Simulation summary

According to PBE+D3, monoclinic BaSe2 (C2/c) has a cell volume per atom of 33.1 Å³ per atom. As measured, it has a volume of 33.10 Å³/atom (diffraction).
According to DFT-r2SCAN, monoclinic Pb2GeSi3C3Sn3 (Cm) has a cell volume per atom of 21.5 Å³ per atom.
According to DFT-PBE, MgIn2S4 (Fd-3m) has a cell volume per atom of 23.1 Å³ per atom. In the lab, it shows a volume of 21.80 Å³/atom (diffraction).
According to MACE-MPA-0 (machine-learned potential), LiNbO3-type LiTaO3 has a cell volume per atom of 10.9 Å³ per atom. Measurements on it find a volume of 10.57 Å³/atom (293 K, diffraction).
At the PET-OMat-S (machine-learned potential) level, cubic FeNi (Pm-3m) shows a cell volume per atom of 11.4 Å³ per atom. When FeNi (P4/mmm) is measured, the volume is 11.49 Å³/atom (diffraction).
According to DFT-PBE, tetragonal Eu3LuHg2Cd2 (P-4m2) has a cell volume per atom of 28.3 Å³ per atom.
At the PET-OMAD-S+D3(BJ) (machine-learned potential) level, Y5InN6 (C2/m) shows a cell volume per atom of 13.7 Å³ per atom.
According to DFT-PBE, tetragonal Tl2In2IClBr2 (P4mm) has a cell volume per atom of 35.2 Å³ per atom.
At the SevenNet-0 (machine-learned potential) level, triclinic Na4SiO4 (P-1) shows a cell volume per atom of 13.2 Å³ per atom. Experimentally, it has a volume of 12.71 Å³/atom (diffraction).
According to SevenNet-l3i5 (machine-learned potential), tetragonal Ba2SnPbO6 (I4/m) has a cell volume per atom of 15.6 Å³ per atom.
According to PET-OMat-S (machine-learned potential), orthorhombic Hf5ZrNi3Pt3Ge6 (Pmm2) has a cell volume per atom of 18.2 Å³ per atom.
According to PET-MAD-S 1.6 (machine-learned potential), Zn5Se2Te3 (R3m) has a cell volume per atom of 26.2 Å³ per atom.
According to DFT-PBEsol, Na2SO4 (Cmcm) has a cell volume per atom of 12.5 Å³ per atom. When it is measured, the volume is 12.57 Å³/atom (diffraction).
According to CHGNet 0.3.0 (machine-learned potential), Ag has a cell volume per atom of 18.0 Å³ per atom. In the lab, it shows a volume of 16.87 Å³/atom (diffraction).
According to Stillinger-Weber (force field), Zn2SSe (Cm) has a cell volume per atom of 21.4 Å³ per atom.
According to PBE+D3(BJ), monoclinic As4SeS5 (Cm) has a cell volume per atom of 20.9 Å³ per atom.
According to DFT-PBE, orthorhombic HfZr3C3N (Amm2) has a cell volume per atom of 12.7 Å³ per atom.
At the DFT-PBEsol level, orthorhombic PdSeS (Pca2_1) shows a cell volume per atom of 19.9 Å³ per atom.
According to PET-OMat-S (machine-learned potential), tetragonal Ti2ZrCN2 (I4mm) has a cell volume per atom of 10.8 Å³ per atom.
At the DFT-PBEsol level, NaCl-type HfC shows a cell volume per atom of 12.2 Å³ per atom.
According to DFT-PBE, trigonal Na3Li3Sb2 (P3m1) has a cell volume per atom of 24.9 Å³ per atom.
According to MACE-MPA-0+D3(BJ) (machine-learned potential), rhombohedral Mg2Pt3O8 (R-3m) has a cell volume per atom of 11.7 Å³ per atom.
At the MACE-MPA-0+D3(BJ) (machine-learned potential) level, AlN shows a cell volume per atom of 10.4 Å³ per atom. Measurements on AlN (P63mc) find a volume of 10.43 Å³/atom (diffraction).
At the PET-OMAD-S+D3(BJ) (machine-learned potential) level, trigonal In6P3Sb2As (P31m) shows a cell volume per atom of 27.8 Å³ per atom.